Q: What does PBE+D3(BJ) give for H<sub>3</sub>LiO<sub>3</sub>Si (Pna2<sub>1</sub>)?
A: The hole mass (harmonic mean over directions) is 2.900 m_e.

Task: estimate the PBE result for cadmium telluride (biaxial ε<sub>∥</sub> = +3%, (111) plane).
Answer: theoretical band gap 0.39 eV
Experiment gives unstrained CdTe (F-43m) a band gap of 1.56 eV (bulk).

Task: estimate the PET-OMat-S (machine-learned potential) result for Sc2InN3 (Immm).
Answer: formation energy -1.19 eV/atom

Task: estimate the PET-OMat-S (machine-learned potential) result for L10 FeNi (biaxial ε<sub>∥</sub> = +1%, (001) plane).
Answer: energy relative to the unstrained cell 1.410 meV/atom and mean in-plane stress, positive in tension 1.972 GPa

Task: estimate the GFN1-xTB (tight binding) result for fluorite-type cobalt disilicide (Fm-3m) (+1.5% [001]/[110] shear strain).
Answer: energy relative to the unstrained cell 0.575 meV/atom and shear stress 0.842 GPa

Q: What does PBEsol give for PtIn2 (Fm-3m)?
A: The bulk modulus is 109 GPa.

Task: estimate the PET-OMat-S (machine-learned potential) result for Al<sub>6</sub>CoNi<sub>3</sub> (P3m1).
Answer: bulk modulus 134 GPa

Task: estimate the PBEsol result for TiMo (Cmmm).
Answer: volume 15.4 Å³/atom

Task: estimate the vdW-DF-cx result for zinc tin nitride (P-6m2).
Answer: density of states within about 0.2 eV of the Fermi level 0.263 states/eV per atom

Q: What does r2SCAN give for WNbP2Cl2 (P-6m2)?
A: The density of states within about 0.2 eV of the Fermi level is 0.494 states/eV per atom.

Q: What does SevenNet-l3i5 (machine-learned potential) give for Sc2GeSiO7 (Cm)?
A: The bulk modulus is 147 GPa.

Task: estimate the rev-vdW-DF2 result for stannous oxide (Fm-3m).
Answer: volume 16.5 Å³/atom
Experimentally, SnO (P4/nmm) has a volume of 17.46 Å³/atom (diffraction).